Calculated properties

Experimentally, HfO2 (P21/c) has a highest zone-centre phonon of 773 cm⁻¹ (Raman scattering). SevenNet-l3i5 (machine-learned potential) gives anatase HfO₂ (remark: without LO-TO splitting) a highest optical phonon frequency at Γ of 617 cm-1.
r2SCAN gives Sc₃NbN₄ (Pm3̄m, #221) (lattice fixed to that of HfSc₃N₄) (remark: without LO-TO splitting) a highest optical phonon frequency at Γ of 524 cm-1.
PBEsol predicts that Si₂CGe (P3m1, #156) (remark: without LO-TO splitting) has a highest optical phonon frequency at Γ of 706 cm-1.
CHGNet 0.3.0 (machine-learned potential) gives a nanosheet of ZrTe₂ (uniaxial ε = +1% along the shortest lattice translation) (remark: without LO-TO splitting) a highest optical phonon frequency at Γ of 122 cm-1.
SevenNet-0+D3(BJ) (machine-learned potential) gives Ti₂SiGeO₈ (Imm2, #44) (remark: without LO-TO splitting) a highest optical phonon frequency at Γ of 836 cm-1.
As measured, Si0.5Ge0.5 (diamond-type random alloy, Fd-3m) has a highest zone-centre phonon of 490 cm⁻¹ (film, 300 K, Raman scattering). GFN1-xTB (tight binding) gives SiGe (Imm2) (remark: without LO-TO splitting) a highest optical phonon frequency at Γ of 435 cm-1.
MACE-MPA-0 (machine-learned potential) gives FePtPdNi (Pmm2, #25) (remark: without LO-TO splitting) a highest optical phonon frequency at Γ of 231 cm-1.
PET-OMat-S (machine-learned potential) gives CoNi₇SiGe₇ (Cm, #8) (remark: without LO-TO splitting) a highest optical phonon frequency at Γ of 361 cm-1.